DFT results

Within LDA+U, BiMn$_{2}$ScO$_{6}$ [R3, #146] (biaxially strained by -1.6% in the (0001) plane) is found to have an average volume per atom of 11.1 Å³ per atom.

Within r²SCAN, MgPt [P2$_{1}$3, #198] is found to have an average volume per atom of 16.0 Å³ per atom.

orthorhombic CdP$_{2}$ was studied in GGA-PBE, where its average volume per atom equals 23.9 Å³ per atom. In experiments on it, the volume is 23.07 Å³/atom (diffraction).

TiMoAl$_{4}$ [F222, #22] was studied in GGA-PBE, where its average volume per atom equals 16.0 Å³ per atom.

ZrRuN$_{2}$ [R$\bar{3}$m, #166] (ε_[11$\bar{2}$0] = +3%, uniaxial) was studied in SevenNet-0+D3(BJ) (machine-learned potential), where its average volume per atom equals 10.6 Å³ per atom.

Within GFN1-xTB (tight binding), InGaPAs [P3m1] (at 2 GPa) is found to have an average volume per atom of 23.7 Å³ per atom.

GeFe2O4 [Fd-3m] (+0.75% biaxial strain in the (111) plane) was studied in PET-OMat-S (machine-learned potential), where its average volume per atom equals 11.1 Å³ per atom. When unstrained GeFe2O4 (Fd-3m) is measured, the volume is 10.63 Å³/atom (diffraction).

Co$_{5}$AgCu$_{2}$ [Pm, #6] (biaxially strained by -0.8% in the (100) plane) was studied in EAM (force field), where its average volume per atom equals 12.1 Å³ per atom.

PdFe [Pm$\bar{3}$m, #221] was studied in GGA-PBE (remark: not the ground state), where its average volume per atom equals 14.2 Å³ per atom.

Within GGA-PBEsol, ZnHgSSe [P3m1] (at 1.5 GPa) is found to have an average volume per atom of 23.4 Å³ per atom.

Within PET-OMat-S (machine-learned potential), HfZr$_{2}$Ni$_{3}$ [Amm2, #38] (ε_[100] = +2.4%, uniaxial) is found to have an average volume per atom of 16.6 Å³ per atom.

Pt2VSi [P21/m] was studied in PET-OMat-S (machine-learned potential), where its average volume per atom equals 15.2 Å³ per atom.